Simulation summary

AlGa$_4$BN$_4$Sb$_2$ in Cm, monoclinic by r2SCAN+SOC => formation enthalpy -0.1 eV atom⁻¹
W$_3$Ta$_2$Si$_{10}$ in C2/m, monoclinic by WC (remark: doubtful: it includes the strain energy of another functional's geometry) => formation enthalpy -0.4 eV atom⁻¹
TiMg$_2$GeN$_4$ in Pmn2$_1$, orthorhombic by PET-OMat-S+D3(BJ) (machine-learned potential) => formation enthalpy -1.0 eV atom⁻¹
Rh$_5$Ru$_7$ in P-6m2, hexagonal by LDA (remark: doubtful: it includes the strain energy of another functional's geometry) => formation enthalpy 0.0 eV atom⁻¹
PtSmSi in I4$_1$md, tetragonal by MACE-MPA-0 (machine-learned potential) => formation enthalpy -1.2 eV atom⁻¹
Sn$_7$Si$_5$ in Cm, monoclinic by WC (remark: doubtful: it includes the strain energy of another functional's geometry) => formation enthalpy 0.2 eV atom⁻¹
CaH$_4$O$_2$Cl$_2$ in C2/m, monoclinic by WC => formation enthalpy -1.5 eV atom⁻¹; vs experiment: CaH4O2Cl2 (Pbcn): formation enthalpy -1403 kJ/mol, or -1.616 eV per atom
Al$_2$B$_4$AsP$_3$Sb$_2$ in Cm, monoclinic by HSE06 => formation enthalpy -0.1 eV atom⁻¹